compound; symmetry; case; method; remark; result; experiment
BaSiN₂; #64; -; RPBE; doubtful: it includes the strain energy of another functional's geometry; formation energy per atom -0.95 eV per atom; -
rock-salt PbTe; Fm-3m; -; PW91; -; volume per atom 35.1 Å³/atom; volume 33.60 Å³/atom (diffraction)
MgCdBr₂I₂; #25; S dopant on an I site (next to 2 Cd), 1/8 substitution; DFT-PBE; doubtful: the moment doesn't fit the electron count, so bands are partly filled on this k-mesh; "total spin magnetic moment of the cell 0.870 μ_B; highest spin moment of any atom 0.376 μ_B"; -
Al₂In₃As₅; #44; -; SevenNet-0 (machine-learned potential); -; volume per atom 27.0 Å³/atom; -
Sb₂STe₂; #160; nanosheet, layer number N = 1; r2SCAN+rVV10; doubtful; CBM depth below vacuum 4.90 eV; -
MgPbO2; P4/nmm; (100) surface, 8.0 Å film; vdW-DF-cx; -; ionization potential (IP) 4.50 eV; -
WTaS₄; #51; nanosheet, layer count 2; r2SCAN+SOC; -; work function 5.99 eV; -
Y2Sc2Si3; P-6m2; -; DFT-PBEsol; -; lowest Γ-point phonon frequency excluding acoustic modes (imaginary reported as negative) 55.06 1/cm; -
HfNbAl6; C2/m; -; PET-MAD-S 1.6 (machine-learned potential); -; formation energy per atom -0.44 eV per atom; -
ZnHgCdS₃; #8; -; GLLB-SC; -; computed E_g (direct) 1.572 eV; -
3R-molybdenum diselenide; -; nanosheet, layer count 2; DFT (LDA); -; computed bandgap 1.09 eV; MoSe2 (R3m): optical gap 1.54 eV (nanostructure, 1 layer, photoluminescence)
IrBr₃ (iridium(III) bromide); #12; -; SevenNet-0+D3(BJ) (machine-learned potential); -; formation energy per atom -0.52 eV per atom; formation enthalpy -33.1 kcal/mol (298 K)